Calculated properties

With LAK, we obtain for a (110) slab of zinc blende SiGe [No. 216] (9.8 Å layer with hydrogen surface passivation) a calculated smallest valence-to-conduction band gap at the same k-point of 1.672 eV.
Calculations on a (001) surface slab of yttrium mononitride (~12 Å thick, outermost Y replaced by Lu) with PBE (remark: doubtful: the gap is so narrow that the bands may be crossed or inverted) yield a calculated smallest valence-to-conduction band gap at the same k-point of 0.064 eV.
With HSE03, we obtain for a 2D sheet of GeSb2Se4 [No. 160] (2-layer) (remark: doubtful: the step to a band edge, which was taken from another method's bands, may not hold here) a calculated E_gap of 0.00 eV.
Calculations on the (100) surface of Ni2AlAs [Pmn21] (7.0 Å film) with PBE yield a calculated E_gap of 0.00 eV.
Calculations on a (11-20) slab of cadmium germanium nitride [No. 160] (10.0 Å thick) with PBE yield a surface energy per unit area of 0.47 J m-2.
Calculations on a (11-20) slab of ScAlN2 (scandium aluminum nitride) [No. 166] (7.6 Å thick) with LDA yield a valence band maximum below the vacuum level of 3.95 eV.
Calculations on a substitutional Re impurity at the W site in ZrWS3Se [No. 156] (1-in-4 replacement) with rev-vdW-DF2 yield an a of 3.380 Å, a c lattice constant of 12.43 Å, an average distance from the dopant site to its 6 nearest neighbors of 2.445 Å and a volumetric strain based on volume per atom of -0.414 %.
With PBE+D3(BJ), we obtain for a (100) slab of orthorhombic Ag3Sn (12.2 Å thick) (remark: doubtful: it includes the strain energy of another functional's geometry) a surface energy per unit area of 1.08 J m-2.
Calculations on a (110) slab of cubic indium(III) phosphide [No. 216] (10.5 Å thick) with PBE yield a valence band maximum below the vacuum level of 5.18 eV. In the lab, it shows an ionisation energy of 5.69 eV ((110) face, photoelectric threshold).
Calculations on Sn substituting for Al in LaYAl2O6 [R32] (1 in 8) with r2SCAN yield a total magnetization of the cell of 1 μ_B and a highest spin magnetic moment among all atomic sites of 0.139 μ_B.
Calculations on a 2D sheet of PAsO4 [No. 62] (2-layer) with r2SCAN+D3(BJ) yield an EA of 4.42 eV.
With PBE, we obtain for a (100) slab of MnP-type nickel monogermanide (13.3 Å thick) a N(E) within ~0.2 eV of EF of 0.495 states/eV per atom.